DFT results

| Crystal | Symmetry | System | Functional | Remark | Theoretical band gap [eV] | measured |
|---|---|---|---|---|---|---|
| Tb2HfN2S2 | P2_1/c | - | DFT (r2SCAN) | 4f levels left out | 1.41 | - |
| Ba2CuO2At | Pmmn | - | hybrid DFT (HSE06) | - | 3.39 | - |
| RbSiN2H | Cmce | - | r2SCAN+rVV10 | - | 2.95 | - |
| matlockite-type SrBrF | - | - | hybrid DFT (HSE06) | - | 6.42 | - |
| PbMgI4 | C2/m | - | HSE06+D3 | - | 3.13 | - |
| LiBC | P63/mmc | - | r2SCAN+rVV10 | - | 1.07 | - |
| RbAlP2O6F2 | P-3m1 | - | DD-r2SCANH with spin-orbit coupling | - | 9.68 | - |
| LaWN3 | R3c | - | hybrid DFT (HSE06) | - | 1.98 | band gap = 1.2 eV (powder) |
| ThCuPO | P4/nmm | - | hybrid DFT (HSE06) | - | 0.00 | - |
| RbLuSe2 | R-3m | - | hybrid DFT (HSE06) | - | 2.79 | - |
| KSnCl3 | Pnma | - | DD-RSH-CAM with spin-orbit coupling | - | 4.90 | - |
| Li3TcO5 | C2/m | - | hybrid DFT (HSE06) | - | 2.83 | - |
| defect chalcopyrite ZnIn2Se4 | - | - | hybrid DFT (HSE06) | - | 1.94 | band gap = 1.82 eV (defect chalcopyrite, 298 K) |
| KIO3 | R3c | - | DD-RSH-CAM with spin-orbit coupling | - | 5.45 | KIO3 (P1): optical gap = 4.02 eV (single crystal, 298 K, optical absorption edge) |
| BaHf(BO3)2 | R-3c | - | GW (G0W0@r2SCAN) | - | 7.73 | - |
| La2Ni2Cd | P4/mbm | - | r2SCAN+rVV10 | - | 0.00 | - |
| Cu2Zn2S3 | P3m1 | - | DFT (r2SCAN) | - | 0.00 | - |
| SnGeO4 | P21/c | - | r2SCAN+rVV10 | - | 1.97 | - |
| K2NaSb | P6_3/mmc | - | hybrid DFT (HSE06) | - | 0.95 | - |
| LiTlZn2S4 | I-4 | - | hybrid DFT (HSE06) | - | 2.19 | - |
| BaPbOI2 | C2/m | - | r2SCAN+rVV10 | - | 2.92 | - |
| xenotime YPO4 | I41/amd | - | DD-r2SCANH with spin-orbit coupling | - | 9.74 | optical gap = 8.55 eV (powder, 7 K, exciton peak in VUV luminescence excitation spectrum) |
| defect stannite HgGa2S4 | - | - | HSE06+D3 | - | 2.56 | HgGa2S4 (phase not stated): band gap = 2.84 eV (direct) |
| La2RhIr | Fm-3m | no spin | r2SCAN+rVV10 | - | 0.00 | - |
| Pd2SBr2 | I4_1/amd | - | DFT-PBEsol | - | 0.87 | - |
| RbBa3(N3)Te3 | P2/m | - | DD-r2SCANH with spin-orbit coupling | - | 2.99 | - |
| YOCl | R-3m | - | hybrid DFT (HSE06) | - | 5.78 | - |
| BiO(IO3) | Pca2_1 | - | HSE06+D3 | - | 3.68 | optical gap = 3.13 eV (orthorhombic, powder, 298 K, indirect, UV-vis diffuse reflectance) |
| rhombohedral double perovskite Pb2ScTaO6 | - | - | hybrid DFT (HSE06) | - | 4.13 | - |
| CaThN2 | I4_1/amd | - | hybrid DFT (HSE06) | - | 1.90 | - |
| ScBeAlC2 | P3m1 | - | DFT (r2SCAN) | - | 0.57 | - |
| CsCl-type RuAl | - | - | DFT (r2SCAN) | - | 0.00 | band gap = 0 eV (metallic, no gap) |